Computed values

Within DFT-LDA, Au3TaTe4 (P-43m) is found to have an E_f of -0.19 eV atom⁻¹.

AlIn2BAs4 (Amm2) (+1.5% equibiaxial strain in (001)) was studied in MACE-MPA-0+D3(BJ) (machine-learned potential), where its frequency of the lowest Γ-point optical mode (negative values denote imaginary frequencies) equals 51.28 1/cm.

ZnMgK2STe2 (Cm) was studied in r²SCAN, where its volume per atom equals 30.8 Å3/atom.

ScCuSi2O6 (R32) was studied in HSE (remark: without LO-TO splitting), where its maximum zone-center phonon frequency (no LO-TO splitting) equals 883 1/cm.

Al2In3NP4 (Imm2) was studied in r²SCAN, where its hole effective mass (harmonic mean over directions) equals 0.407 mₑ.

Within r2SCAN+D3(BJ)-ATM, Nb2N2SO (P-1) is found to have an E_f of -1.44 eV atom⁻¹.

ilmenite-type ZnGeO3 (R-3) was studied in r2SCAN-L, where its E_f equals -1.68 eV atom⁻¹.

RaB2H6 (R3m) was studied in PET-MAD-S 1.6 (machine-learned potential), where its E_f equals -0.38 eV atom⁻¹.

Within r²SCAN, SnGeSe4 (I-4) is found to have a theoretical bandgap energy of 1.86 eV.

Within PET-MAD-S 1.6 (machine-learned potential), SiGe (P63/mmc) is found to have a ΔE relative to the ZB phase of 483.7 meV atom⁻¹.

Within GGA-PBEsol, HfAg2Cs2Se3S (P1) (remark: without LO-TO splitting) is found to have a maximum zone-center phonon frequency (no LO-TO splitting) of 349 1/cm.

Ga4As2BiP (I-4) was studied in HSE, where its hole effective mass (harmonic mean over directions) equals 0.094 mₑ and its energy relative to the composition-weighted average of Ga2AsBi and Ga2AsP in their I-42d forms equals 35.26 meV atom⁻¹.

Mg4TeSe3 (Pm-3m) (+1% equibiaxial strain in (111)) was studied in HISS, where its theoretical E_g^dir equals 2.310 eV, its strain energy equals 1.814 meV atom⁻¹ and its ⟨σ_∥⟩ (tension positive) equals 1.310 GPa.

GaNa2LuS4 (I-4) was studied in GGA-PBEsol, where its E_f equals -1.25 eV atom⁻¹.

Within r2SCAN-L, Zn3MgS4 (Amm2) is found to have a volume per atom of 20.3 Å3/atom.

AsP3 (P-3m1) was studied in r²SCAN (remark: doubtful: it includes the strain energy of another functional's geometry), where its enthalpy of mixing ΔH_mix with respect to pure P-3m1 phosphorus and P-3m1 arsenic equals 17.07 meV atom⁻¹.

Cu2SrGeS2Se2 (C2) was studied in PET-OMat-S (machine-learned potential), where its frequency of the lowest Γ-point optical mode (negative values denote imaginary frequencies) equals 47.52 1/cm.

Al2CuPt2Ru (P-4m2) was studied in GGA-PBEsol, where its frequency of the lowest Γ-point optical mode (negative values denote imaginary frequencies) equals 87.99 1/cm, its ρ_ph(300 K) in the ab plane equals 34.91 uOhm cm, its phonon-limited resistivity along the c axis at 300 K equals 99.36 uOhm cm, its electron-phonon coupling strength λ equals 0.283 and its electron mean free path λ (300 K) equals 5.106 nm.

Within GGA-PBEsol, WTiHfC2 (R3m) is found to have an elastic tensor component C33 of 459.7 GPa, an elastic tensor component C44 of 138.4 GPa, a Voigt-Reuss-Hill Poisson ratio ν_VRH of 0.258, a polycrystalline P-wave velocity of 6.024 km/s, a S-wave velocity of the polycrystalline material of 3.440 km/s and a Debye characteristic temperature from elastic data of 493.3 K.

Within GGA-PBEsol, full-Heusler TiFe2Ge (Fm-3m) is found to have a volume per atom of 11.6 Å3/atom.

BiAgCa (F-43m) was studied in GGA-PBEsol (remark: without LO-TO splitting), where its maximum zone-center phonon frequency (no LO-TO splitting) equals 170 1/cm.

Ca2SrO3 (P-3m1) was studied in GGA-PBEsol, where its E_f equals -2.97 eV atom⁻¹.

Within r²SCAN, CdPt3 (P-6m2) is found to have an E_f of -0.09 eV atom⁻¹.

Pb2S3 (C2/m) was studied in DFT-LDA, where its volume per atom equals 24.9 Å3/atom.

Within r²SCAN, AgAlSe2 (R-3m) is found to have a volume per atom of 23.2 Å3/atom. Experiment gives AgAlSe2 (I-42d) a volume of 23.83 Å³/atom (diffraction).

Within DFT-LDA, ZnMnHg2S2Se2 (P1) (+3% equibiaxial strain in (001)) is found to have a magnetic moment per atom of 0.00 μ_B/atom.

Within HSE, AlY2ScN4 (R-3m) is found to have a theoretical E_g^dir of 2.370 eV.

Co2MnAl (P4/mmm) was studied in optB88-vdW, where its volume per atom equals 11.5 Å3/atom.

MoCrTa4Ti4 (P-1) (-3.6% equibiaxial strain in (001)) was studied in GGA-PBEsol, where its near-Fermi-level density of states (DOS, window half-width ≈ 0.2 eV) equals 1.302 states/eV per atom, its strain energy equals 36.10 meV atom⁻¹ and its ⟨σ_∥⟩ (tension positive) equals -9.941 GPa.

Ir3Ni3Ge2Si (P-62m) was studied in r²SCAN, where its volume per atom equals 12.7 Å3/atom.

PdPt5Cu2 (I4/mmm) was studied in r2SCAN+SOC, where its volume per atom equals 14.4 Å3/atom.

Within HSE, PNS (P32) is found to have a theoretical bandgap energy of 3.62 eV.